Simulation summary

Q: What does r2SCAN give for monoclinic ZrNbNiSi₂ (C2/m)?
A: The minimum atomic pair distance r_min is 2.245 Å.

Task: estimate the LDA result for a (100) slab of tetragonal HfFeGe (I4/mmm) (film thickness 7.5 Å).
Answer: workfunction 4.7 eV

Q: What does PBEsol give for rock-salt SrTe (Fm-3m)?
A: The static relative permittivity is 12.

Task: estimate the MS-B86bl result for the neutral Pd vacancy (Vac_Pd) in cubic V₆CoPd (Pm3̄) (32-atom supercell, elemental reference states) (remark: doubtful: it includes the strain energy of another functional's geometry).
Answer: formation energy E_f 3.9 eV

Q: What does PBEsol give for Mn-site Ni (Ni_Mn) in cubic VMnFeGa (F4̄3m) (substituted fraction x = 1/8)?
A: The N(E) within ~0.4 eV of EF is 0.755 states/eV per atom, the DOS spin polarization near EF is -37.16 %, the M_tot per cell is 4.433 μ_B and the largest single-site spin moment (m_max) is 0.939 μ_B.

Task: estimate the HSE06 result for Na substituting for Al (1-fold site) in rhombohedral Al4C3 (R-3m) (2.78% Na).
Answer: calculated largest Eg near the Fermi energy 1.443 eV, calculated ε(lowest unoccupied) − ε(highest occupied) 0.000 eV and largest single-site spin moment (m_max) 0.385 μ_B
Experiment gives undoped Al4C3 (R-3m) a band gap of 2.3 eV (single crystal, optical absorption).

Task: estimate the TPSSh result for O-site Ge (GeO) (site 3 of 3) in orthorhombic BaNb₂O₆ (Pbam) (doped with 8.33% germanium) (remark: doubtful).
Answer: M_tot per cell 0.333 μ_B and largest single-site spin moment (m_max) 0.131 μ_B

Q: What does MACE-MPA-0 (machine-learned potential) give for BaPt2In (P63/mmc)?
A: The volume is 26 A^3/atom.

Task: estimate the r2SCAN result for a (101̄0) slab of trigonal ordered Na₀.₅Li₀.₅NbSe₂ (P3̄m1) (film thickness 15.1 Å).
Answer: workfunction 4.5 eV

Task: estimate the PET-MAD-S 1.6 (machine-learned potential) result for the neutral Pd vacancy (VPd) (site 1 of 3) in orthorhombic Pd₅CuSn₂ (Pbam) (32-atom supercell, elemental reference states).
Answer: formation energy E_f 1.2 eV

Task: estimate the HSE06 result for the (110) surface of Cs2HgF6 (Fm-3m) (9.6 Å film) (remark: doubtful: the cells may be in different spin or electronic states, so their differences needn't come from the stated change).
Answer: N(E) within ~0.2 eV of EF 0.895 states/eV per atom

Q: What does HSE06 give for a (001) slab of tetragonal VOF (P4₁2₁2) (film thickness 9.1 Å)?
A: The calculated band-gap energy is 2.2 eV.